Calculated properties

Within MS2, B2 TiCo is found to have a total magnetic moment per atom of 0.46 μ_B/atom.

C15 HfCo2 [Fd-3m] was studied in B3LYP (remark: in its own antiferromagnetic order), where its total magnetic moment per atom equals 0.00 μ_B/atom.

Within RPBE, Yb2Ni12P7 [P-6] is found to have a total magnetic moment per atom of 0.00 μ_B/atom.

Sr2(VO)3(SeO3)5 [Pnma] was studied in BLYP (remark: in its own antiferromagnetic order), where its total magnetic moment per atom equals 0.00 μ_B/atom.

Heusler Co2FeGe [Fm-3m] was studied in HSEsol, where its total magnetic moment per atom equals 1.50 μ_B/atom. When it is measured, the saturation moment per atom is 1.427 μB (polycrystal, 1.8 K, VSM).

Heusler Ni2MnSn was studied in GGA-PBEsol, where its total magnetic moment per atom equals 0.99 μ_B/atom. When Ni2MnSn (Fm-3m) is measured, the saturation moment per atom is 1.05 μB (L2_1 Heusler).

Within BLYP, YNi2B2C [I4/mmm] is found to have a total magnetic moment per atom of 0.00 μ_B/atom.

Within BEEF-vdW, TaCl3 [C2/m] is found to have a total magnetic moment per atom of 0.00 μ_B/atom.